{"formula": "Y-Hf-W-Re compound YHf2WRe5", "sg": "Cmcm", "xc": "r²SCAN", "atomic volume [Å^3/atom]": 17.8}
{"formula": "YBi2O4Cl", "sg": "P4/mmm", "xc": "HSE", "atomic volume [Å^3/atom]": 16.7, "experiment": "volume 16.46 Å³/atom (diffraction)"}
{"formula": "hafnium tin tantalum oxide (Hf2Sn4Ta2O13)", "sg": "P1", "xc": "r²SCAN", "atomic volume [Å^3/atom]": 14.7}
{"formula": "Sn7GeW8O33", "sg": "P1", "xc": "r²SCAN+U", "atomic volume [Å^3/atom]": 13.6}
{"formula": "Y6CdTcSi8O28", "sg": "P1", "xc": "r²SCAN", "atomic volume [Å^3/atom]": 12.6}
{"formula": "Ru2Ir3Sb5Te5", "sg": "Pc", "xc": "r²SCAN+rVV10", "atomic volume [Å^3/atom]": 22.6}
{"formula": "La2MgSiN4", "sg": "P21/m", "xc": "r²SCAN+rVV10", "atomic volume [Å^3/atom]": 13.7}
{"formula": "Cs2Sc2Te3S", "sg": "P3m1", "xc": "r²SCAN+rVV10", "atomic volume [Å^3/atom]": 32.7}
{"formula": "W3SeS5", "sg": "Cmc21", "xc": "r²SCAN+rVV10", "atomic volume [Å^3/atom]": 18.6}
{"formula": "Ba-Ir-Al compound BaIr4Al4", "sg": "I4/mmm", "xc": "r²SCAN+rVV10", "atomic volume [Å^3/atom]": 17.1}
{"formula": "barium scandium osmium germanide (BaSc3Os2Ge)", "sg": "P4/nmm", "xc": "r²SCAN", "atomic volume [Å^3/atom]": 21.9}
{"formula": "delafossite CuRhO2", "sg": "R-3m", "xc": "r²SCAN", "atomic volume [Å^3/atom]": 11.7, "experiment": "volume 11.71 Å³/atom (diffraction)"}
{"formula": "NaSiBO4", "sg": "P21/c", "xc": "r²SCAN", "atomic volume [Å^3/atom]": 10.5, "experiment": "volume 10.20 Å³/atom (diffraction)"}
{"formula": "ytterbium zirconium nitride (Yb4ZrN4)", "sg": "C2/m", "xc": "r²SCAN", "atomic volume [Å^3/atom]": 15.3}
{"formula": "calcium yttrium silver telluride (Ca2YAgTe4)", "sg": "I4/mmm", "xc": "r²SCAN+rVV10", "atomic volume [Å^3/atom]": 30.4}
{"formula": "strontium silver telluride (Sr6Ag3Te8)", "sg": "R-3m", "xc": "r²SCAN", "atomic volume [Å^3/atom]": 34.5}
{"formula": "Cd-Sn-Bi compound CdSnBi2", "sg": "I-42d", "xc": "r²SCAN+rVV10", "atomic volume [Å^3/atom]": 37.5}
{"formula": "titanium tungsten carbide (TiWC2)", "sg": "P63/mmc", "xc": "r²SCAN", "atomic volume [Å^3/atom]": 10.5}
{"formula": "Ba2GeSiN4", "sg": "Cmc21", "xc": "r²SCAN", "atomic volume [Å^3/atom]": 20.0}
{"formula": "mercury hafnium nitride (Hg4Hf5N4)", "sg": "R-3m", "xc": "r²SCAN", "atomic volume [Å^3/atom]": 16.3}
{"formula": "indium gallium nitride (In3GaN4)", "sg": "Pmn21", "xc": "r²SCAN", "atomic volume [Å^3/atom]": 14.4}
{"formula": "Mg7Cd(TeO4)(SO4)7", "sg": "P1", "xc": "r²SCAN0", "atomic volume [Å^3/atom]": 11.4}
{"formula": "VS", "sg": "P2/c", "xc": "r²SCAN+rVV10", "atomic volume [Å^3/atom]": 15.6, "experiment": "VS (P63/mmc): volume 14.21 Å³/atom (diffraction)"}
{"formula": "Ir-Ga compound Ir2Ga", "sg": "Pmm2", "case": "treated as non-magnetic", "xc": "r²SCAN", "atomic volume [Å^3/atom]": 14.1}